Calculated properties

crystal  space group  case  method  remark  result  experiment
Nd₂Te₃  Pnma  -  BEEF-vdW  -  formation energy per atom -1.45 eV atom⁻¹  Nd2Te3 (phase not stated): formation enthalpy -190 kcal/mol (298 K)
Cu2Sb-type Mn₂Sb  -  -  DFT-PBE  -  magnetic moment 0.45 μB/atom  saturation moment per atom 0.624 μB (Cu2Sb (C38) type, extrapolated to 0 K, magnetization)
Ca₂CuO₃  Immm  -  RPBE, Reuss's bound, as under hydrostatic pressure  -  bulk modulus B0 96 GPa  -
galena (PbS)  Fm-3m  -  vdW-DF3-opt2  -  computed energy band gap 0.37 eV  band gap 0.41 eV (direct)
CsMnBr3  P63/mmc  -  LAK  -  orientation-averaged shear modulus G 6.75 GPa; polycrystalline elastic modulus E 18.1 GPa; Poisson coefficient ν in the isotropic approximation 0.340; C11 34.0 GPa; C12 13.2 GPa; C13 7.9 GPa  -
LiSrAl₃N₄  P1̄  -  BEEF-vdW  -  formation energy per atom -1.15 eV atom⁻¹  -
BiMg₂VO₆  Pnma  -  B3LYP  -  computed Eg (direct) 5.07 eV  -
B1 KBr  -  -  r2SCAN+D3  -  formation energy per atom -2.01 eV atom⁻¹  formation enthalpy -393.9 kJ/mol (compiled standard enthalpy)
Rh2S3  Pbcn  on the r2SCAN structure  DD-r2SCANH with spin-orbit coupling  -  computed Eg (direct) 0.73 eV  band gap 0.8 eV (orthorhombic, thermal gap)
CaC₂  I4/mmm  -  DFT-HSE06  -  average volume per atom 16.0 Å^3/atom  CaC2 (P-1): volume 16.32 Å³/atom (diffraction)
KYbW₂O₈  C2/c  -  vdW-DF2  -  unit cell dimension a 11.014 Å; cell parameter along the b axis 10.523 Å; unit-cell edge length c 7.746 Å; interaxial angle β 131.47 deg  -
TiRh  P4/mmm  -  OFR2  -  average volume per atom 14.5 Å^3/atom  volume 14.60 Å³/atom (diffraction)
C15 ZrMo₂  Fd3̄m  -  OFR2  -  magnetic moment 0.00 μB/atom  -
Ba₆BiB₃S₁₂  P2₁/c  -  rev-vdW-DF2  -  average volume per atom 25.2 Å^3/atom  volume 25.68 Å³/atom (293 K, diffraction)
cyanospinel K₂Hg(CN)₄  -  -  RPBE  -  unit cell dimension a 13.333 Å  a = 12.76 Å (spinel)
9R-BaRuO3  R-3m  -  r2SCAN+D4  without LO-TO splitting  maximum zone-center phonon frequency (no LO-TO splitting) 642 cm-1  highest zone-centre phonon 625 cm⁻¹ (9-layer polytype, single crystal, 300 K, Raman scattering)
rutile MnF₂  -  -  PET-OMATPES (a learned potential that was trained on r2SCAN), at its own relaxed structure and not DFT's  -  formation energy per atom -2.94 eV atom⁻¹  formation enthalpy -795 kJ/mol (single crystal, 298 K)
KCu₄AsS₄  P2₁  at the r2SCAN geometry  DD-RSH-CAM with spin-orbit coupling  -  computed Eg (direct) 2.79 eV  -
Sr₃Cu₂Sc₂O₅S₂  I4/mmm  -  rev-vdW-DF2  -  unit cell dimension a 4.072 Å; unit-cell edge length c 25.784 Å  a = 4.076, c = 25.985 Å (diffraction)
hexagonal Pr₂O₃  -  -  SCAN  -  average volume per atom 15.8 Å^3/atom  Pr2O3 (P321): volume 15.40 Å³/atom (diffraction)
MgCr2O4  Fd-3m  -  PET-OMATPES (a learned potential that was trained on r2SCAN), at its own relaxed structure and not DFT's  -  formation energy per atom -2.67 eV atom⁻¹  formation enthalpy -1771.1 kJ/mol (spinel, 298 K)
BaHo2ZnO5  Pnma  -  DFT (LDA)  -  electronic contribution to the dielectric constant 4.62  -
orthorhombic PdS₂  Pbca  -  vdW-DF-cx  -  unit cell dimension a 5.484 Å; cell parameter along the b axis 5.562 Å; unit-cell edge length c 7.287 Å  a = 5.46, b = 5.541, c = 7.531 Å (powder, on the paper's own axes)
geikielite (MgTiO3)  R-3  -  LAK  without LO-TO splitting  maximum zone-center phonon frequency (no LO-TO splitting) 715 cm-1  highest zone-centre phonon 714 cm⁻¹ (powder, 293 K, Raman spectroscopy)
RhSn₂  I4/mcm  -  AM05  -  average volume per atom 19.3 Å^3/atom  volume 19.25 Å³/atom (diffraction)
zinc-blende BP  F-43m  -  BLYP  -  unit cell dimension a 4.596 Å  a = 4.538 Å (zinc blende, single crystal, 100 K, single-crystal XRD)
Tl3AsSe3  R3m  -  DFT-r2SCAN  -  average volume per atom 30.1 Å^3/atom  volume 28.50 Å³/atom (diffraction)
hcp Sc  P6₃/mmc  -  DFT-r2SCAN  -  binding energy per atom relative to free atoms 4.03 eV atom⁻¹  cohesive energy 3.9 eV per atom (hcp)
Ba₃InS₄Cl  I4/mcm  -  vdW-DF3-opt2  -  computed Eg (direct) 2.87 eV  -
bixbyite In₂O₃  Ia3̄  -  r2SCAN+D3  -  formation energy per atom -1.89 eV atom⁻¹  formation enthalpy -930.9 kJ/mol (298 K)
wolframite InTaO₄  -  -  HSE06+D3  -  C33 326 GPa; C44 82.2 GPa; C66 82.1 GPa  -
BeTe  F4̄3m  -  SCAN  -  orientation-averaged shear modulus G 42.8 GPa; polycrystalline elastic modulus E 104 GPa; Poisson coefficient ν in the isotropic approximation 0.209; C11 101 GPa; C12 38.4 GPa; C13 38.4 GPa  BeTe (F-43m): C11 89 GPa (film, Raman frequencies of folded acoustic phonons)